HSE06 predicts that Ba2ScO3F [P4/nmm] (uniaxially strained by -2.4% along [001]) has a calculated band gap of 5.2 eV.

HSE06 gives 1T-SiTe2 [P-3m1] (+1.2% biaxial strain in the (0001) plane) a calculated band gap of 0.0 eV.

PBEsol+DMFT gives YNi2Al3 [P6/mmm] a calculated band gap of 0.0 eV.

M11 predicts that CdAs2 (cadmium diarsenide) [I4122] has a calculated band gap of 5.2 eV. Experimentally, CdAs2 (I4122) has a band gap of 1.0 eV (approximate value, crystalline).

PBEsol+DMFT predicts that Nb4GeC2Sb [P-6m2] has a calculated band gap of 0.0 eV.

DSH gives Na2InSbI3Br3 [P1] a calculated band gap of 2.5 eV.

HSE06 gives ordered HgSn0.5Ge0.5As2 [I-4] a calculated band gap of 0.0 eV.

HSE06 predicts that LaAu5 [P4/mmm] has a calculated band gap of 0.0 eV.

PBEsol+D3(BJ) predicts that SrCuZn2Ga [Imm2] has a calculated band gap of 0.0 eV.

PBEsol predicts that NaInW2O8 (sodium indium double tungstate) [P-3m1] has a calculated band gap of 4.5 eV.

HSEsol predicts that Ga3N2As [P3m1] (-1% biaxial strain parallel to (10-10)) has a calculated band gap of 0.0 eV.

r2SCAN gives ordered Mg0.75Cd0.25O [Pmm2] a calculated band gap of 1.6 eV.

HSEsol gives Ta3W4Ti [Pmm2] a calculated band gap of 0.0 eV.

DD-RSH-CAM gives SrO2 [Cmcm] (+2% biaxial strain in the (001) plane) a calculated band gap of 7.2 eV.

HSE06 predicts that PtIr2Cu3 [P-6m2] has a calculated band gap of 0.0 eV.

HSE06 predicts that SrMg6Y [P4/mmm] has a calculated band gap of 0.0 eV.

HISS+SOC gives TiTaNb2 [F-43m] (on the lattice of TiTaW2) a calculated band gap of 0.0 eV.

HSE06 predicts that Cs3KLi2P2 [Pm] (+1.12% shear strain between [001] and [010]) has a calculated band gap of 1.6 eV.

r2SCAN predicts that ordered Sc0.5In0.25Al0.25N [Pm] (uniaxially strained by +1% along [010]) has a calculated band gap of 2.2 eV.

HSE06 gives Mg2Zn2SSe3 [P3m1] (+2% uniaxial strain along [11-20]) a calculated band gap of 2.6 eV.

TM gives Ti6GeSi2 [P-62m] a calculated band gap of 0.0 eV.

HSE12s predicts that alpha-aluminium (shear strain of +3.38% between the [001] and [110] directions) has a calculated band gap of 0.0 eV. In experiments on unstrained Al (Fm-3m), the band gap is 0 eV (a metal, no gap).

mBEEF gives cubic cesium sodium iron chloride (shear strain of +0.75% between the [001] and [110] directions) a calculated band gap of 1.6 eV. When Cs2NaFeCl6 (Fm-3m) is measured, the optical gap is 2.48 eV (at 90 K, by optical absorption, on a single crystal).

N12 predicts that CaLa2Zn3 [P4/mmm] has a calculated band gap of 0.0 eV.